Within AM05, TiSnPb₂S₆ (Amm2) (under 4 GPa pressure) is found to have a volume of 22.2 Å³/atom.
SnTi₂BaS₆ (P4/mmm) (under 0.5 GPa pressure) was studied in PET-OMat-S (machine-learned potential), where its volume equals 21.9 Å³/atom.
Within DFT-PBEsol, Ga₂AlInAs₂P₂ (Pm) is found to have a volume of 22.7 Å³/atom.
InGaAl4P6 (C222) was studied in GFN1-xTB (tight binding), where its volume equals 22.3 Å³/atom.
In the lab, Mo (Im-3m) shows a volume of 15.57 Å³/atom (diffraction). body-centered cubic Mo was studied in DFT-PBE, where its volume equals 15.8 Å³/atom.
Experimentally, unstrained BN (F-43m) has a volume of 5.91 Å³/atom (diffraction). Within DFT (r2SCAN), w-BN (P63mc) (+3% uniaxial strain along [0001]) is found to have a volume of 6.1 Å³/atom.
Within DFT-PBEsol, MoGe₂C₃ (P6₃mc) is found to have a volume of 12.2 Å³/atom.
In the lab, FeNi (P4/mmm) shows a volume of 11.49 Å³/atom (diffraction). Within DFT-PBEsol, FeNi (R-3m) is found to have a volume of 10.8 Å³/atom.